{"compound": "Hf3STe5", "space_group": "P3m1", "method": "BEEF-vdW", "volume [Å³ per atom]": 31.1}
{"compound": "molybdenum hafnium tantalum carbide MoHfTaC3", "space_group": "Imm2", "method": "HSEsol", "volume [Å³ per atom]": 10.9}
{"compound": "Pt5Se6Te4", "space_group": "P3m1", "system": "at 1 GPa", "method": "rVV10", "volume [Å³ per atom]": 23.0}
{"compound": "LuNi4Ga", "space_group": "F-43m", "method": "DFT (PBEsol)", "volume [Å³ per atom]": 12.9}
{"compound": "magnesium cadmium oxide MgCd4O5", "space_group": "I-4", "method": "HSE06 hybrid DFT", "volume [Å³ per atom]": 15.3}
{"compound": "layered perovskite LaNaO4Ti", "method": "r2SCAN meta-GGA", "volume [Å³ per atom]": 13.3}
{"compound": "Ag2Cl6GeSn", "space_group": "R3", "method": "SevenNet-0 (machine-learned potential)", "volume [Å³ per atom]": 29.1}
{"compound": "scandium chromium nitride Sc2CrN3", "space_group": "I4/mmm", "method": "SevenNet-l3i5 (machine-learned potential)", "remark": "not the ground state", "volume [Å³ per atom]": 10.7}
{"compound": "intermetallic TiV2Mo", "space_group": "Fm-3m", "method": "DFT (PBEsol)", "volume [Å³ per atom]": 14.2}
{"compound": "lithium magnesium germanide LiMg3Ge8", "space_group": "R-3m", "method": "HSE06 hybrid DFT", "volume [Å³ per atom]": 20.5}
{"compound": "Au2BiNa4P", "space_group": "Amm2", "method": "DFT-LDA", "volume [Å³ per atom]": 22.5}
{"compound": "spinel MgO4Ti2", "method": "HSE06 hybrid DFT", "volume [Å³ per atom]": 10.7}
{"compound": "lutetium scandium boride Lu3ScB8", "space_group": "P6/mmm", "method": "r2SCAN+SOC", "volume [Å³ per atom]": 10.8}
{"compound": "lutetium aluminum silicide LuAl2Si2", "space_group": "P-3m1", "system": "+1.6% (0001) biaxial strain", "method": "r2SCAN+SOC", "volume [Å³ per atom]": 19.6}
{"compound": "Ce2N2Se", "space_group": "P-3m1", "method": "PBEsol+SOC", "volume [Å³ per atom]": 18.1}
{"compound": "Cl2HNa3", "space_group": "P-3m1", "method": "DFT (PBEsol)", "volume [Å³ per atom]": 19.6}
{"compound": "sodium gold carbide NaAuC2", "space_group": "P-6m2", "method": "SevenNet-l3i5+D3(BJ) (machine-learned potential)", "volume [Å³ per atom]": 21.1}
{"compound": "mercury zinc cadmium selenide HgZnCdSe3", "space_group": "Cc", "method": "DFT (PBEsol)", "volume [Å³ per atom]": 26.2}
{"compound": "rutile-type O2W", "system": "+1% (100) biaxial strain", "method": "WC", "volume [Å³ per atom]": 11.1, "expt.": "unstrained O2W (P21/c): volume = 11.09 Å³/atom (diffraction)"}
{"compound": "yttrium scandium indium nitride YSc2InN", "space_group": "P4/mmm", "method": "PET-OMAD-S (machine-learned potential)", "volume [Å³ per atom]": 18.7}
{"compound": "intermetallic Ni5Al3", "space_group": "Cmmm", "method": "DFT (PBEsol)", "volume [Å³ per atom]": 11.3}
{"compound": "SeTe7Zn8", "space_group": "P-4m2", "method": "PET-OMat-S (machine-learned potential)", "volume [Å³ per atom]": 28.8}
{"compound": "CoPdNi4", "space_group": "P2/m", "method": "r2SCAN meta-GGA", "volume [Å³ per atom]": 11.4}
{"compound": "Hg4Pb2S3Se3", "space_group": "P1", "system": "+1% (001) biaxial strain", "method": "PET-OMAD-S (machine-learned potential)", "volume [Å³ per atom]": 29.2}